At the HSE06 level, LiTaO3 [R-3c] (+6.75% shear strain between [0001] and [1-100]) shows a mean distance to the closest neighbouring atom of 1.963 Å, a shortest bond length from O to its first coordination sphere of 1.957 Å and a first-shell O bond distance (max.) of 2.016 Å. At the HSE06 level, L12 Pd₃Ti (uniaxial strain ∥ [111]: -3.6%) shows an average DOS within approximately ±0.2 eV of the Fermi level of 0.259 states/eV per atom, an average Fermi velocity of 3.870 10⁵ m/s, an elastic strain energy of 19.10 meV/atom and a uniaxial tensile stress (negative in compression) of -11.51 GPa. At the r²SCAN level, Al₉Ag₂Cu₄ [No. 5] shows an average DOS within approximately ±0.4 eV of the Fermi level of 0.294 states/eV per atom. At the MS-PBEl level, Co3CuAl4 [Pmmm] (on the lattice of Rh3CuAl4) shows a net spin moment of 0.31 μB/atom. At the LDA level, IrRh2Fe3Co2 [Fmmm] shows an average DOS within approximately ±0.2 eV of the Fermi level of 1.440 states/eV per atom, a spin polarisation in the vicinity of the Fermi level of 22.94 % and a largest atomic spin magnetic moment of 2.516 Bohr magnetons. At the r²SCAN level, FeNa₂H₄ [No. 69] (spin spiral, turn angle 120°) (remark: doubtful) shows a V/N of 9.8 A^3/atom. According to rev-vdW-DF2, VHfSe₂Te₂ [No. 156] has an E_f of -0.76 eV per atom. According to PET-OMat-S (machine-learned potential), Ni₄Ir₄Fe [No. 139] (remark: without LO-TO splitting) has a highest-frequency Γ mode without LO–TO splitting of 234 1/cm. At the SCAN level, BaSiF6 [R-3] shows an electron effective mass m* of 0.59 m₀. According to HSE06, Y5Mo2O12 [C2/m] has a calculated band gap of 1.29 eV. According to GGA-PBEsol, GaInCuTe₄ [No. 16] has a calculated band gap of 0.00 eV. At the PET-OMat-S (machine-learned potential) level, Co₄MnTe₆ [No. 148] (-1% (0001) biaxial strain) (remark: not the ground state) shows an elastic strain energy of 1.286 meV/atom and a mean biaxial stress (tension positive) of -1.057 GPa. According to MACE-MPA-0 (machine-learned potential), Ba3CdO4 [Cmmm] has a V/N of 20.2 A^3/atom. According to GGA-PBEsol, Pt₃V₂ [No. 71] (-3% (100) biaxial strain) has an average DOS within approximately ±0.2 eV of the Fermi level of 0.821 states/eV per atom, an elastic strain energy of 48.43 meV/atom and a mean biaxial stress (tension positive) of -18.57 GPa. According to HSE06, CuLiRbAs [No. 11] (+2% (001) biaxial strain) has a first-shell Rb bond distance (max.) of 4.389 Å and a perpendicular strain ε_⊥ along the (001) normal of -1.786 %. At the PET-OMat-S (machine-learned potential) level, Au₂USi₂ [No. 129] (remark: not the ground state) shows a V/N of 18.9 A^3/atom. According to r²SCAN, NiCo₄RuTa₄ [No. 123] has an average DOS within approximately ±0.2 eV of the Fermi level of 0.589 states/eV per atom, a spin polarisation in the vicinity of the Fermi level of 25.31 % and a largest atomic spin magnetic moment of 1.637 Bohr magnetons. At the LAK level, Si5CSn4 [R3m] (+1% biaxial strain in the (11-20) plane) shows an average DOS within approximately ±0.2 eV of the Fermi level of 0.050 states/eV per atom. When InAg2Pr (Fm-3m) is measured, the band gap is 0 eV (a metal, no gap). At the GGA-PBEsol level, InAg₂Pr [No. 225] (remark: not the ground state) shows a calculated band gap of 0.00 eV. At the GGA-PBEsol level, ordered CdSi₀.₅Ge₀.₅O₃ [No. 148] (ordered R3̄ structure with 100% unlike-atom pairs) shows a V/N of 10.9 A^3/atom. At the HSE06 level, Ca4RuO6 [R-3c] shows a calculated band gap of 1.49 eV. According to GGA-PBEsol, ordered IrGa₀.₂Al₀.₈ [No. 123] has a stiffness matrix element C33 of 350.8 GPa, a stiffness matrix element C44 of 117.7 GPa, a Poisson's ratio from the Hill-averaged bulk and shear moduli of 0.329, an aggregate compressional wave velocity V_P of 5.146 km/s, a transverse acoustic velocity v_T in polycrystalline form of 2.600 km/s and an elastic-constant Debye temperature T_D of 365.1 K. At the HSE06+BSE level, CaS₂C₂O₆Br₆ [No. 148] shows a binding energy of the lowest zero-momentum exciton of 1.438 eV, a lowest bright exciton energy of 3.553 eV and an index of refraction n at a wavelength of 589 nm accounting for electron-hole attraction of 2.004. According to PBEsol+DMFT, Hf4Fe4Ir2Rh2AlIn3 [Fmm2] has a maximum long-time d-shell magnetic moment in the paramagnetic phase of 0.315 Bohr magnetons, an instantaneous d-shell moment (maximum over sites) of 1.734 Bohr magnetons and a quasiparticle mass enhancement of 1.574.